Calculated properties

| Crystal | Space group | System | Functional | Atomic volume [Å³/atom] | experiment |
|---|---|---|---|---|---|
| Li2AgHF2 | P-3m1 | -3% biaxial strain in the (0001) plane | PET-MAD-S 1.6 (machine-learned potential) | 9.6 | - |
| ordered Hf0.5Ti0.5TaSi2 | Pmmm, no. 47 | 20 GPa | PBEsol | 14.0 | - |
| Na2O | Pn-3m, no. 224 | - | PET-OMat-S (machine-learned potential) | 21.5 | Na2O (Fm-3m): volume = 14.25 Å³/atom (diffraction) |
| ZrTiCr2Fe2 | Amm2 | -1% biaxial strain in the (010) plane | PBE | 13.6 | - |
| CaZn2P2 | P-3m1, no. 164 | (10-10) plane strained biaxially by +3% | MACE-MPA-0+D3(BJ) (machine-learned potential) | 19.3 | unstrained CaZn2P2 (P-3m1): volume = 19.31 Å³/atom (diffraction) |
| AgMgHBr2 | P2/m | - | MACE-MPA-0 (machine-learned potential) | 22.1 | - |
| rock-salt SiC | - | - | SevenNet-0 (machine-learned potential) | 8.3 | SiC (R3m): volume = 10.36 Å³/atom (diffraction) |
| CsFe2SiAs | I4mm, no. 107 | - | PBEsol | 20.8 | - |
| ZnTe | P63mc, no. 186 | - | Stillinger-Weber (force field) | 28.4 | ZnTe (F-43m): volume = 28.22 Å³/atom (diffraction) |
| sylvite (KCl) | - | - | PBEsol | 30.3 | volume = 31.08 Å³/atom (298 K, diffraction) |
| BeHg3Zn2S6 | Cm, no. 8 | - | PET-MAD-S 1.6+D3(BJ) (machine-learned potential) | 21.3 | - |
| NbRu2Al | Fm-3m, no. 225 | - | PBE | 14.9 | volume = 14.43 Å³/atom (diffraction) |
| TaNbAsP | Cm | -2.4% uniaxial strain along [010] | SevenNet-l3i5 (machine-learned potential) | 16.9 | - |
| Sr4ScNbO8 | C2/m, no. 12 | +1% strain applied along the [010] axis | PBE | 15.1 | - |
| hcp Rh | P63/mmc | - | LDA | 13.4 | Rh (Fm-3m): volume = 13.75 Å³/atom (diffraction) |
| ordered In0.25Ga0.75P | R3m, no. 160 | (11-20) plane strained biaxially by +1.6% | PBEsol | 21.9 | - |
| KLaZrO4 | P4/nmm | - | PBEsol | 15.7 | - |
| IrNiSi4 | R-3m, no. 166 | 2.5 GPa | SevenNet-l3i5 (machine-learned potential) | 14.3 | - |
| LaFe2AsN | Cmcm, no. 63 | (100) plane strained biaxially by +1% | PBEsol | 14.1 | - |
| ordered Sn0.3125Ge0.6875 | Pm, no. 6 | (001) plane strained biaxially by -0.8% | PET-OMat-S (machine-learned potential) | 27.5 | - |
| SbI3Cl8 | P-1, no. 2 | -0.5% strain applied along the [100] axis | MACE-MPA-0+D3(BJ) (machine-learned potential) | 32.9 | unstrained SbI3Cl8 (P-1): volume = 31.29 Å³/atom (diffraction) |
| KO4Cl | F-43m, no. 216 | 4.5 GPa | PBE+D3 | 15.5 | KO4Cl (F-43m) at ambient pressure: volume = 17.37 Å³/atom (diffraction) |
| ordered InP0.25As0.75 | I-42m, no. 121 | - | PET-OMat-S (machine-learned potential) | 28.8 | - |
| WReSe4 | P21/m, no. 11 | - | optB88-vdW | 21.8 | - |
| NaTcO4 | I41/a | at 3 GPa | PET-OMat-S (machine-learned potential) | 13.4 | - |
| Er4Co2P5 | P-3m1, no. 164 | - | PBE | 18.8 | - |
| Fe2HfTiO6 | R3 | at 4.5 GPa | LDA | 9.3 | - |
| HfNb3 | P4/mmm, no. 123 | - | PBE | 19.2 | - |
| Cd5HgSe3Te3 | Cm, no. 8 | +0.5% strain applied along the [100] axis | LDA | 30.6 | - |
| K4InTaCl12 | R-3m | +3% biaxial strain in the (0001) plane | PET-OMAD-S+D3(BJ) (machine-learned potential) | 26.8 | - |
| ordered Sn0.1Si0.4Ge0.5 | R3m, no. 160 | - | PBEsol | 22.6 | - |
| ordered Sn0.125Ge0.625Si0.25 | R3m, no. 160 | (0001) plane strained biaxially by +1.5% | PET-OMAD-S (machine-learned potential) | 23.8 | - |